First-principles data

* LiBC$_{2}$O$_{6}$ (space group I-42d): hybrid DFT (HSE06) theoretical smallest direct gap 7.27 eV, ρ$_{calc}$ 2.25 g/cm3, ΔE vs. competing phases 159 meV/atom
* HfZrAs$_{2}$Br$_{2}$ (space group Pmm2): hybrid DFT (HSE06) theoretical smallest direct gap 0.85 eV
* HgWO$_{4}$ (space group I4$_{1}$/a): hybrid DFT (HSE06) theoretical smallest direct gap 3.59 eV, ρ$_{calc}$ 9.43 g/cm3, ΔE vs. competing phases 80 meV/atom; vs experiment: HgWO4 (monoclinic, C2/c): density = 9.212 g/cm³
* Na$_{2}$PdSe$_{2}$ (space group Cmc2$_{1}$): hybrid DFT (HSE06) theoretical smallest direct gap 2.14 eV
* Na$_{6}$O(SO$_{3}$)(SO$_{4}$) (space group P3m1): hybrid DFT (HSE06) theoretical smallest direct gap 4.50 eV
* Sr-åkermanite (Sr2MgSi2O7) (space group P-421m): hybrid DFT (HSE06) theoretical smallest direct gap 6.61 eV, ρ$_{calc}$ 3.67 g/cm3, ΔE vs. competing phases -24 meV/atom
* LiMnF$_{4}$ (space group I4$_{1}$md): hybrid DFT (HSE06) theoretical smallest direct gap 4.03 eV
* ThOS (space group P4/nmm): hybrid DFT (HSE06) theoretical smallest direct gap 2.05 eV; vs experiment: optical gap = 2.22 eV (at an unstated temperature, by optical absorption, on a single crystal)
* RbAgZn$_{2}$Se$_{3}$ (space group P4$_{2}$/mmc): hybrid DFT (HSE06) theoretical smallest direct gap 0.90 eV
* CsGaSnTe$_{4}$ (space group P2): r²SCAN+rVV10 theoretical smallest direct gap 0.65 eV
* CsLiF$_{2}$ (space group C2/c): hybrid DFT (HSE06) theoretical smallest direct gap 8.57 eV
* Tl$_{2}$HgTe$_{2}$ (space group Pbam): hybrid DFT (HSE06) theoretical smallest direct gap 0.81 eV
* NaO3 (space group Imm2): r²SCAN+rVV10 theoretical smallest direct gap 1.77 eV
* CaGaSnH (space group P3m1): DFT-PBE theoretical smallest direct gap 0.72 eV
* BiOSe (space group C2/m): hybrid DFT (HSE06) theoretical smallest direct gap 1.28 eV
* RbOH (space group P2$_{1}$/c): DFT-PBE theoretical smallest direct gap 3.42 eV
* PbO (space group R3m): hybrid DFT (HSE06) theoretical smallest direct gap 0.88 eV; vs experiment: PbO (P4/nmm): smallest direct gap = 2.84 eV (300 K, optical absorption)
* LiNbI$_{2}$Br$_{4}$ (space group P1): HSEsol theoretical smallest direct gap 1.76 eV, ρ$_{calc}$ 4.43 g/cm3
* BaMg5As4 (space group I-4m2): HSEsol theoretical smallest direct gap 1.69 eV, ρ$_{calc}$ 3.80 g/cm3, ΔE vs. competing phases 52 meV/atom
* α-GaGeTe: hybrid DFT (HSE06) theoretical smallest direct gap 0.86 eV
* Li2CaZn5Fe2O10 (space group P1): DFT (r2SCAN) theoretical smallest direct gap 2.22 eV
* ZnFeOF$_{3}$ (space group Cc): r²SCAN+U theoretical smallest direct gap 2.98 eV
* CsLi$_{2}$I$_{3}$ (space group P-4m2): hybrid DFT (HSE06) theoretical smallest direct gap 5.05 eV
* NaNb$_{6}$O$_{15}$F (space group Amm2): hybrid DFT (HSE06) theoretical smallest direct gap 3.74 eV, ρ$_{calc}$ 4.75 g/cm3, ΔE vs. competing phases 60 meV/atom
* WSe$_{3}$ (space group Ama2): hybrid DFT (HSE06) theoretical smallest direct gap 1.26 eV
* t-ZrO$_{2}$: hybrid DFT (HSE06) theoretical smallest direct gap 5.80 eV; vs experiment: ZrO2 (tetragonal, P42/nmc): smallest direct gap = 5.87 eV (film, nanostructure, 5 nm layers in Al2O3 nanolaminate, Al2O3 absorption subtracted, optical transmission and reflection)
* RbLiB$_{2}$O$_{4}$ (space group P2$_{1}$): DFT (r2SCAN) theoretical smallest direct gap 4.73 eV
* CdIn2Se4 (space group I-42m): HSE06+D3 theoretical smallest direct gap 1.79 eV, ρ$_{calc}$ 5.68 g/cm3, ΔE vs. competing phases -29 meV/atom; vs experiment: CdIn2Se4 (tetragonal pseudocubic, P-42m): density = 5.54 g/cm³; CdIn2Se4 (β): smallest direct gap = 1.49 eV (300 K, unpolarized, absorption)
* Be2ScF7 (space group C2): PBE0 theoretical smallest direct gap 10.24 eV, ρ$_{calc}$ 2.58 g/cm3, ΔE vs. competing phases 23 meV/atom
* NaAlSnS$_{4}$ (space group I-4): hybrid DFT (HSE06) theoretical smallest direct gap 3.59 eV
* Rb$_{2}$LiAlF$_{6}$ (space group R-3m): r²SCAN0 theoretical smallest direct gap 11.30 eV, ρ$_{calc}$ 4.00 g/cm3, ΔE vs. competing phases -20 meV/atom
* ScNiAs (space group F-43m): hybrid DFT (HSE06) theoretical smallest direct gap 1.63 eV